Calculated properties

When TiIn2TeO8 (P2) is calculated with r²SCAN, the calculated least direct gap is 2.79 eV.
When CsP2N3F2 (Pmn2_1) is calculated with HSE, the calculated least direct gap is 5.05 eV.
We ran r²SCAN on Al2Be18C9N2 (R3m) and found that its calculated least direct gap is 2.10 eV.
We ran HSE on Cu3BaO4 (Cmmm) and found that its calculated least direct gap is 3.29 eV.
When MoNaCsO4 (Cc) is calculated with r²SCANh, the calculated least direct gap is 6.17 eV, the density is 3.33 g/cm³ and the energy above competing phases is 32 meV/atom.
When HgAg3F3 (R3m) is calculated with HSE, the calculated least direct gap is 3.05 eV, the density is 7.55 g/cm³ and the energy above competing phases is -25 meV/atom.
When CsIn2SbO6 (C2/m) is calculated with HSE, the calculated least direct gap is 4.15 eV.
We ran HSE on RbAl2F7 (P4/mmm) and found that its calculated least direct gap is 8.07 eV.
When AlSiTe (R-3m) is calculated with HSE, the calculated least direct gap is 1.94 eV.
When Ruddlesden-Popper HfSr2O4 is calculated with HSE, the calculated least direct gap is 5.44 eV.
When PdBa2TeO6 (Fm-3m) is calculated with HSE, the calculated least direct gap is 1.74 eV and the density is 7.10 g/cm³.
When MoWMg6O12 (R-3) is calculated with HSE, the calculated least direct gap is 4.14 eV.
When K3TcO2C4N4 (P-1) is calculated with HSE, the calculated least direct gap is 3.90 eV.
We ran r²SCAN+U on Mn2GeO4 (I-4) and found that its calculated least direct gap is 2.27 eV.
When Li2MgGeSe4 (I-42m) is calculated with HSEsol, the calculated least direct gap is 2.75 eV, the density is 3.78 g/cm³ and the energy above competing phases is 13 meV/atom. In experiments on Li2MgGeSe4 (orthorhombic), the density is 3.686 g/cm³ (single crystal, 153 K, calculated from X-ray cell).
When Cs4Br2ClF (I4/mmm) is calculated with HSE, the calculated least direct gap is 5.94 eV.
When BaCd(SeO4)2 (P321) is calculated with r²SCAN, the calculated least direct gap is 3.91 eV.
When ZnMgS2 (Pna2_1) is calculated with r²SCANh, the calculated least direct gap is 4.11 eV, the density is 3.02 g/cm³ and the energy above competing phases is 22 meV/atom.
We ran HSE on oldhamite (CaS) and found that its calculated least direct gap is 4.32 eV. When it is measured, the smallest direct gap is 5.34 eV.
We ran HSE on Bi4PbTe7 (P-3m1) and found that its calculated least direct gap is 0.74 eV. In the lab, it shows a band gap of 0.2 eV.
When tapiolite Ta2FeO6 is calculated with GGA-PBE, the calculated least direct gap is 0.47 eV.
When TaSrBa2O6 (P1) is calculated with GGA-PBEsol, the calculated least direct gap is 3.15 eV.
When FeLiN (Pmn2_1) is calculated with r²SCAN, the calculated least direct gap is 0.62 eV.
We ran HSE on I2O5 (P2_1/c) and found that its calculated least direct gap is 4.06 eV.